DFT-PBE run on CuInAl4S8 (R3m, #160) finished: calculated smallest direct gap = 1.048 eV
PBE0@PBE run on Mg2HgZnS4 (Cm, #8) finished: calculated smallest direct gap = 3.370 eV
DFT (LDA) run on ordered Mg0.5Zn0.5O (P3m1, #156), +1.2% [0001] uniaxial strain finished: calculated smallest direct gap = 1.813 eV; vs measured: Mg0.5Zn0.5O (alloy, P63mc): band gap 4.5 eV (film)
PBE0 run on chalcopyrite AgGaSe2 (I-42d) finished: calculated smallest direct gap = 1.706 eV; vs measured: band gap 1.76 eV (powder, room-temperature reflectance)
HSEsol run on CaPbZr2O6 (Amm2, #38) finished: calculated smallest direct gap = 4.488 eV
HSE06@PBE run on Li2TaNbO6 (R-3, #148), +1.6% [0001] uniaxial strain finished: calculated smallest direct gap = 5.031 eV
DFT-PBEsol run on SnC3O8 (C2/m, #12) finished: calculated smallest direct gap = 0.900 eV
HSE06@PBE run on ordered Mg0.75Zn0.25Te (Cmmm, #65), [001] axis strained by +3%, remaining dimensions unchanged finished: calculated smallest direct gap = 0.804 eV